We ran MACE-MPA-0+D3(BJ) (machine-learned potential) on In4Sb3P (space group P-43m) (+1.5% uniaxial strain along [110], other dimensions held) (remark: without LO-TO splitting) and found that its highest phonon wavenumber at q = 0 (without LO–TO splitting) is 282 cm-1. We ran PET-OMAD-S (machine-learned potential) on PtH4 (space group I41md, no. 109) (under biaxial strain of -2% in the (001) plane) (remark: without LO-TO splitting) and found that its highest phonon wavenumber at q = 0 (without LO–TO splitting) is 2253 cm-1. When InSc2YN4 (space group I4/mmm, no. 139) is calculated with PET-MAD-S 1.6 (machine-learned potential) (remark: without LO-TO splitting), the highest phonon wavenumber at q = 0 (without LO–TO splitting) is 530 cm-1. Measurements on unstrained InCuSe2 (I-42d) find a highest zone-centre phonon of 212 cm⁻¹ (unpolarised far-infrared reflectivity). When CuAu-type InCuSe2 (+1% [001] uniaxial strain) is calculated with optB88-vdW (remark: without LO-TO splitting), the highest phonon wavenumber at q = 0 (without LO–TO splitting) is 201 cm-1.